First-principles data

With PET-OMat-S (machine-learned potential), we obtain for In5GaP5As in P3m1 (+2% biaxial strain in the (11-20) plane, other dimensions held) a ΔE vs. the undeformed cell of 8.867 meV/atom and a ⟨σ_∥⟩ (tension positive) of 2.589 GPa.
With EAM (force field), we obtain for intermetallic Ta₂AgAl in I4/mmm (remark: doubtful: it relaxed to a cell whose proportions differ from the given one's by over 8%) an elastic modulus C11 of 163.8 GPa, an elastic modulus C12 of 223.4 GPa, an elastic modulus C13 of 91.96 GPa, an elastic modulus C33 of 176.2 GPa and an elastic modulus C44 of 38.45 GPa.
With optPBE-vdW, we obtain for intermetallic Hf₂NiGa₃ in R3̄m a mean atomic volume of 16.2 A^3/atom.
Calculations on germanium (Ge) with GFN1-xTB (tight binding) yield a mean atomic volume of 24.4 A^3/atom. In experiments on it, the volume is 22.64 Å³/atom (298 K, diffraction).
With HSE06 hybrid DFT, we obtain for Hf2AlSi2 in Immm (+0.8% biaxial strain in the (010) plane) a computed bandgap of 0.00 eV.
With r2SCAN meta-GGA, we obtain for Ta5Co in C2/m a ρ of 15.97 g cm⁻³, an average nearest-neighbor distance ⟨d_NN⟩ of 2.746 Å, a cell length a of 10.18 Å, a lattice constant b of 3.276 Å, a c lattice constant of 6.335 Å and a ∠(a, c) of the conventional cell of 108.6 °.
With GGA-PBEsol, we obtain for Co2NiCu3Sn6 in R-3 (at 4 GPa) a lowest zone-center optical phonon frequency (negative if imaginary) of 82.48 cm-1.
With GGA-PBEsol, we obtain for LaYMn₂Ru₂P₄ in C222 a mean atomic volume of 15.3 A^3/atom.
With GGA-PBEsol, we obtain for the magnesium lead sulfide MgPbS₂ in C2/m a lowest zone-center optical phonon frequency (negative if imaginary) of 39.05 cm-1, a ⟨ε_∞⟩ of 9.461 and a zero-frequency electronic refractive index (directional average) of 3.076.
With HSE06 hybrid DFT, we obtain for CrAl2 in P6/mmm a formation energy per atom of 0.39 eV/atom.
With GGA-PBEsol, we obtain for Ta₂SiGe in Amm2 a computed bandgap of 0.00 eV.
Calculations on K2ThSnS4 in P2/m with r2SCAN meta-GGA yield a lowest zone-center optical phonon frequency (negative if imaginary) of 20.73 cm-1.
Calculations on the copper thallium aluminum selenide Cu₂TlAlSe₄ in I4̄ with HSE06 hybrid DFT yield a directional harmonic mean hole mass ⟨1/m_h*⟩⁻¹ of 0.232 m_e.
Calculations on intermetallic AlPd₂Cu in Fm3̄m with PBEsol+DMFT yield a largest paramagnetic-state d-shell local moment at long times of 0.021 μB, a maximum equal-time d-shell moment of 0.661 μB and a quasiparticle mass renormalization of 1.012.
Calculations on BaSe2 in I4/mcm (on the lattice of CaSe2) with HSE06 hybrid DFT yield an average nearest-neighbor distance ⟨d_NN⟩ of 2.568 Å and an average of the 8 shortest interatomic distances from the Ba site of 3.092 Å.
With r2SCAN meta-GGA, we obtain for the barium platinum arsenide BaPtAs₂ in P2/m (remark: doubtful) an electron-phonon resistivity at 300 K of 40.5 uOhm cm.
Calculations on Zr₃S₂Se₄ in P3m1 with rVV10 (remark: without LO-TO splitting) yield a highest optical phonon frequency at Γ of 304 cm-1.
Calculations on Cu2CoHfSe4 in I-42m with GGA-PBEsol yield a net spin moment of 0.00 μB per atom.
With GGA-PBEsol, we obtain for the barium strontium zinc fluoride BaSrZnF₆ in Imm2 a lowest zone-center optical phonon frequency (negative if imaginary) of -130.9 cm-1, a ⟨ε_∞⟩ of 2.538 and a zero-frequency electronic refractive index (directional average) of 1.593.
With HSE06 hybrid DFT, we obtain for AuAlSeS in P2 a mean atomic volume of 20.4 A^3/atom.
With SevenNet-0 (machine-learned potential), we obtain for intermetallic Nb₂TaV₃ in R3̄m a bulk modulus K of 193 GPa.
Calculations on MgZn₃Se₃Te in P3m1 ((112̄0) biaxial strain, ε_∥ = +1%, ε_⊥ = 0) with r2SCAN meta-GGA (remark: without LO-TO splitting) yield a highest optical phonon frequency at Γ of 297 cm-1.
Calculations on Fe2Ni3Au in P4/mmm (on the lattice of Fe2Ni3Cu) with r2SCAN meta-GGA yield an electronic density of states near the Fermi level (within about 0.2 eV) of 0.638 states/eV per atom, a spin polarisation of the electronic states near the Fermi level of -59.62 % and a highest spin moment of any atom of 2.912 μB.
With N12, we obtain for GaAl₃P₂Sb₂ in R3m a formation energy per atom of -0.17 eV/atom.